Cu4S6SeTe (No. 1) by HSE06 hybrid DFT -> calculated band gap 1.52 eV
Ag3AsSe3 (No. 161) by DFT (PBEsol) -> volume 22.2 A^3/atom [observed: volume = 23.06 Å³/atom (diffraction)]
AlCd2CuTe4 (No. 121) by HSE06 hybrid DFT -> volume 31.4 A^3/atom
Fe2RuSc3Si3 (No. 38), -1.2% (001) biaxial strain by DFT (PBEsol) -> unit-cell parameter a 3.343 Å, b-axis length 11.31 Å, unit-cell edge length c 6.775 Å, density 5.601 g/cm3, mean NN distance 2.466 Å, shortest bond length from Sc to its first coordination sphere 2.610 Å
AuGaSc (No. 187) by r2SCAN meta-GGA -> density 9.408 g/cm3, mean NN distance 2.701 Å, unit-cell parameter a 4.400 Å, unit-cell edge length c 3.281 Å, average nearest-neighbor distance at the 3-coordinate Au site 2.540 Å
Ca5Se4Te (No. 87) by PET-OMAD-S+D3(BJ) (machine-learned potential) -> isotropic shear modulus μ (Hill approximation) 33.56 GPa, VRH-averaged elastic modulus E 82.77 GPa, C11 115.8 GPa, C12 25.96 GPa, C13 13.64 GPa, C33 126.8 GPa
Ag2S4SbSc (No. 10) by AK13 -> strong-absorption onset (α = 10 μm⁻¹) 1.766 eV, optical reflectance for 589 nm light 41.37 %, real part of the complex refractive index at 589 nm 3.934, optical extinction coefficient at a wavelength of 589 nm 1.580, real part of the complex refractive index at 193 nm 1.327, optical extinction coefficient at a wavelength of 193 nm 1.444
Al5As2P2Sb (No. 5) by r2SCAN meta-GGA (remark: doubtful) -> conduction-band effective mass 0.32 mₑ